Calculated properties

formula & symmetry & case & measured & method & remark & result \\
\hline
ZnSe & P4/nmm & +3% biaxial strain in the (001) plane & unstrained ZnSe (F-43m): volume = 22.76 Å³/atom (diffraction) & PBEsol+D3(BJ)-ATM & - & mean atomic volume 20.3 Å^3/atom \\
triclinic LuAgV4O12 & P-1 & +0.5% biaxial strain parallel to (001) & - & r2SCAN+D3(BJ) & - & theoretical smallest direct gap 1.659 eV \\
tetragonal ordered W0.75Mo0.25O3 & P4 & ε_[001] = -2%, uniaxial & - & PBE0@PBE & - & theoretical bandgap energy 2.88 eV \\
hexagonal ordered Ta0.5Nb0.5C & P-6 & -3% biaxial strain parallel to (10-10) & - & DFT-PBEsol & - & DOS within ~0.4 eV of EF 0.573 states/eV per atom; energy relative to the unstrained structure 21.06 meV/atom; average in-plane normal stress (+ tensile, − compressive) -8.757 GPa \\
monoclinic ordered In0.5Ga0.5AlO3 & Cm & - & - & GLLB-SC & - & theoretical bandgap energy 5.16 eV \\
tetragonal CdSn5O6 & P4mm & - & - & DFT (LDA) & doubtful: it includes the strain energy of another functional's geometry & E_form -1.38 eV atom⁻¹ \\
trigonal ordered Cd0.5Zn0.5O & P3m1 & -2.4% biaxial strain parallel to (0001) & - & DFT-PBEsol & - & lattice parameter a 3.292 Å; c 5.758 Å; theoretical density 6.446 g/cc; mean NN distance 2.003 Å; distance from zinc to the closest atom in its first coordination shell 1.925 Å; first-shell Zn bond distance (max.) 2.006 Å \\
orthorhombic TaVW2S8 & Pmm2 & - & - & DFT (LDA) & - & DOS within ~0.4 eV of EF 0.368 states/eV per atom; highest spin moment of any atom 0.003 μB \\
ordered Hf0.5Ti0.5S3 & - & atomically thin sheet, biaxially strained in plane by -1% & - & DFT-PBE & doubtful & ionisation energy 5.63 eV \\
monoclinic ordered HgSe0.2Te0.8 & Cm & -0.5% biaxial strain parallel to (001) & - & Stillinger-Weber (force field) & - & mean atomic volume 32.4 Å^3/atom \\
tetragonal Gd2AuSn4 & P-4m2 & ε_[100] = +1.2%, uniaxial & - & DFT-PBEsol & - & DOS within ~0.2 eV of EF 0.526 states/eV per atom; spin polarization near EF -20.93 %; highest spin moment of any atom 6.794 μB; energy relative to the unstrained structure 0.574 meV/atom; stress along the uniaxial loading direction (positive for tension) 0.646 GPa \\
ScGe2SbS5 & - & sheet, +1% uniaxial strain along a shortest lattice vector & - & DFT-HSE06 & - & theoretical smallest direct gap 1.189 eV \\